First-principles data

Compound	Space group	Case	Theory	Remark	Result	observed
SnSTe	P2₁/c	-	r²SCAN+D3(BJ)	-	atomic volume 33.4 A^3/atom	-
orthorhombic MgGeN2	Pna21	Ir substituting for Ge, 1 in 8	r²SCAN50	doubtful	computed largest gap near EF 4.492 eV	MgGeN2 (Pna21): band gap 4.28 eV (film, optical transmittance)
Pu2Pt	Pnma	(001) surface, 13.8 Å film	PBEsol	-	electron work function 3.10 eV	-
Pd₂AgAuZn	Cmcm	-	HSE06	-	vt (polycrystal) 1.907 km s⁻¹; Debye temperature from elastic wave velocities 255.0 K	-
YbCuSb (112̄0)	P6₃mc	t_film = 8.9 Å	rMS-RPBEl	4f levels left out	VBM depth below vacuum 3.29 eV	-
UH2O4	Cmce	neutral U vacancy, 56-atom cell	r2SCAN	-	avg. 1NN radial relaxation around the defect (+ outward, − inward) -1.224 Å; largest atomic shift in the host crystal 1.418 Å	-
PbCdBr2I2	C2/m	-	r²SCAN+D3(BJ)	doubtful	electron effective mass m* 0.38 m0	-
CsK₁₁Ga₁₂H₁₂	C2/m	intermediate pair	PBEsol	-	energy of the pair relative to the two isolated defects -0.015 eV	-